Simulation summary

Task: estimate the PET-OMat-S (machine-learned potential) result for Co3Ag3Sn2 (Pmm2).
Answer: mean atomic volume 16.3 Å^3/atom

Q: What does MACE-MPA-0 (machine-learned potential) give for ordered Ba0.5Sr0.5TiO3 (No. 8) ((010) biaxial strain, ε = -1.6%)?
A: The mean atomic volume is 12.6 Å^3/atom.

Q: What does DFT-r2SCAN give for CuAu-ordered silver indium selenide?
A: The mean atomic volume is 28.0 Å^3/atom.
In the lab, AgInSe2 (I-42d) shows a volume of 27.00 Å³/atom (diffraction).

Q: What does MACE-MPA-0 (machine-learned potential) give for NiAuIn (P63/mmc)?
A: The mean atomic volume is 17.2 Å^3/atom.